Computed values

Compound & Space group & System & Theory & Remark & Maximum zone-center phonon frequency (no LO-TO splitting) [cm-1] & measured \\
\hline
Au$_{2}$HgCl$_{2}$Br$_{2}$ & #5 & constrained to the Ag$_{2}$HgCl$_{2}$Br$_{2}$ lattice & HSE06 & without LO-TO splitting & 303 & - \\
GaAl$_{2}$As$_{2}$Sb & #119 & - & PET-OMat-S (machine-learned potential) & without LO-TO splitting & 353 & - \\
YGa$_{4}$BN$_{6}$ & #156 & - & PBEsol & without LO-TO splitting & 1072 & - \\
Pb$_{2}$CdSSe$_{2}$ & #164 & - & PBEsol & without LO-TO splitting & 210 & - \\
B2 CaTe & - & - & PBEsol & without LO-TO splitting & 90 & - \\
CaCoRuGe$_{2}$ & #119 & - & PET-OMat-S (machine-learned potential) & without LO-TO splitting & 298 & - \\
CaCu & #63 & constrained to the CaAu lattice & LDA & without LO-TO splitting & 195 & - \\
CaMnCr$_{4}$Se$_{8}$ & #216 & - & r²SCAN & without LO-TO splitting & 285 & - \\
CuGeP$_{2}$ & #122 & +1% equibiaxial strain in (001) & r²SCAN & without LO-TO splitting & 360 & - \\
2H-MoTe$_{2}$ & - & +3% [1$\bar{1}$00]/[0001] shear strain & r²SCAN+rVV10 & without LO-TO splitting & 293 & unstrained MoTe2 (P63/mmc): highest zone-centre phonon = 290 cm⁻¹ (micro-Raman) \\
PbSnO3 & Cmcm & - & r²SCAN & without LO-TO splitting & 633 & - \\
CdGa$_{4}$Bi$_{4}$Te & #160 & - & MACE-MPA-0 (machine-learned potential) & without LO-TO splitting & 175 & - \\
Ga$_{4}$Te$_{3}$Se & #6 & +1.5% [100]/[010] shear strain & HSE06+D3(BJ) & without LO-TO splitting & 301 & - \\
TaRhCoZn & I-4m2 & - & r²SCAN & without LO-TO splitting & 231 & - \\
LaPdCuZn & #160 & -2.4% equibiaxial strain in (11$\bar{2}$0) & PET-OMat-S (machine-learned potential) & without LO-TO splitting & 206 & - \\
CdZn$_{6}$S$_{7}$ & #160 & +1.8% [11$\bar{2}$0]/[0001] shear strain & PET-OMat-S (machine-learned potential) & without LO-TO splitting & 331 & - \\